Simulation summary

[r2SCAN's bands fitted to HSE06's (with spin-orbit coupling)] P2Rb2Sn [#72]: band gap of the bands used, in HSE06 with spin-orbit coupling = 2.08 eV
[rev-vdW-DF2] trigonal lithium hexafluorozirconate: volume = 11 Å³ per atom [observed: volume 11.12 Å³/atom (diffraction)]
[DFT (r2SCAN)] AsSc3Te3(001) [#11]: surface energy = 0.2 J/m²
[DFT-PBEsol] kotulskite (palladium monotelluride), wavelength: 633, thickness: 10: least plasma energy over polarisations = 5.40 eV, ratio of the second-greatest to the greatest of the three principal plasma energies = 0.78, reflectance at 633 nm = 74 %, plasmonic quality −ε1/ε2 at 633 nm = 1.04, lightness L* = 90, redness a* = -7
[DFT (r2SCAN)] CHf2Zn(0001) [#194]: surface energy = 1.6 J/m²
[DFT (r2SCAN)] L12 Fe3Ge: volume = 12 Å³ per atom [observed: Fe3Ge (P63/mmc): volume 12.21 Å³/atom (diffraction)]
[DFT (r2SCAN)] Ba3In2O6 [#139]: lattice thermal conductivity along a at 300 K by the Boltzmann equation in r2SCAN = 2.61 W/(m K), lattice thermal conductivity along b at 300 K by the Boltzmann equation in r2SCAN = 2.61 W/(m K), lattice thermal conductivity along c at 300 K by the Boltzmann equation in r2SCAN = 1.89 W/(m K), free path beyond which half of the heat is carried at 300 K by the Boltzmann equation in r2SCAN = 10.2 nm, mean lattice thermal conductivity with one isotope of each element at 300 K by the Boltzmann equation in r2SCAN = 2.37 W/(m K), share of the heat-carrying phonons' scattering that is by four-phonon collisions at 300 K by the Boltzmann equation in r2SCAN = 19.3 %
[Boltzmann equation in r2SCAN+U] Ni4O5Zn [#12] (remark: without scattering by spins): ratio of the best direction's lattice thermal conductivity to the worst's at 300 K by the Boltzmann equation in r2SCAN+U = 1.50, lattice thermal conductivity in its worst direction at 300 K by the Boltzmann equation in r2SCAN+U = 15.21 W/(m K), mean lattice thermal conductivity in r2SCAN+U at 300 K = 19.3 W/(m K)
[DFT (r2SCAN)] Ba2CaMoO6 [Fm-3m]: formation energy = -2.9 eV per atom
[r2SCAN, from the optical spectrum] Pd8Te [#139]: plasma energy of the free electrons = 4.37 eV
[r2SCAN, of the electrons alone, at long wavelengths] CuGeInS4 [#82]: birefringence = 0.022, refractive index = 2.594
[Meep, on r2SCAN+rVV10 with the gap of HSE06] As3BrO6Pb2 [#11]: wire-grid extinction ratio at 248 nm = 7.6 dB, wire-grid transmittance at 248 nm = 75 %